Computed values

## La2NiSrTe5 in P2_1/m
r²SCAN results
volume per atom: 31 A^3/atom

## B2 ScIr in Pm-3m
the RPA on formation and cohesion (on r2SCAN's orbitals) results
ΔEf^RPA: -1.08 eV atom⁻¹
E_coh (RPA): 6.67 eV atom⁻¹
expt.: formation enthalpy = -180 kJ/mol (give or take 0.031, by direct synthesis calorimetry)

## Ir2S3 in Pbcn, no spin
r2SCAN+rVV10 results
crystal density: 10.19 g/cm^3
cohesive energy: 5.40 eV atom⁻¹
expt.: Ir2S3 (Pbcn): cohesive energy = 5.06 eV per atom; Ir2S3 (orthorhombic, Pbcn): density = 10.2 g/cm³ (298 K)

## Co2PdPtGe2 in P4mm
r²SCAN results
incompressibility: 173 GPa

## Ca5P3 in P63/mcm, (11-20) surface
r2SCAN+rVV10 results
surface energy γ: 0.9 J/m^2

## GaInSb4 in Cm
r2SCAN+rVV10 results
crystal density: 5.95 g/cm^3
E_hull (compound itself excluded from the hull): 26 meV per atom
cohesive energy: 2.92 eV atom⁻¹
total DOS at the Fermi energy: 0.09 per eV per atom

## CaZr2CN2 in P-3m1
r²SCAN results
crystal density: 5.49 g/cm^3
E_hull (compound itself excluded from the hull): 25 meV per atom
cohesive energy: 6.60 eV atom⁻¹
total DOS at the Fermi energy: 0.06 per eV per atom

## Fe6H in C2/m
r²SCAN results
formation energy from the elements: 0.0 eV atom⁻¹

## HfO4Zr in P-4m2
HSE06 results
theoretical Eg: 6.0 eV

## HfO4Pb2 in Pbam, light: 405, lifetime: 1, gap: HSE06, bands: semilocal
AMSET (on r2SCAN's bands) results
electron mobility in the cell: 38.4 cm²/(V s)
hole mobility μp in the solar cell: 17.6 cm²/(V s)

## Ga2ORuS2 in Pbcm
r2SCAN+rVV10 results
crystal density: 5.82 g/cm^3
E_hull (compound itself excluded from the hull): 99 meV per atom
cohesive energy: 4.62 eV atom⁻¹

## NbMoO3BrF4 in P-1
rev-vdW-DF2 results
volume per atom: 18 A^3/atom

## Ca2PY in Pmmn
r²SCAN results
crystal density: 2.47 g/cm^3
E_hull (compound itself excluded from the hull): 41 meV per atom
cohesive energy: 3.81 eV atom⁻¹
total DOS at the Fermi energy: 0.64 per eV per atom

## Cu3BeO4 in P42/mmc
HSE06 results
maximum local moment m_max: 0.70 μ_B
spontaneous magnetization: 0.00 T
energetic preference for ferromagnetism over the lowest-lying alternative ordering: -10 meV per magnetic atom

## B4CoMn in P2_1/m
r²SCAN results
volume per atom: 7 A^3/atom

## GaGeSb in P-3m1
r2SCAN+rVV10 results
magnetic moment: 0.0 μB/atom